DFT results

[r2SCAN] GaAlN2 in R3m, (0001) plane strained biaxially by +2.4%: volume = 11.3 Å³ per atom
[rVV10] stibnite antimony(III) sulfide, (001) plane strained biaxially by +1.5%: volume = 25.9 Å³ per atom [measured: unstrained Sb2S3 (Pnma): volume 24.33 Å³/atom (225 K, diffraction)]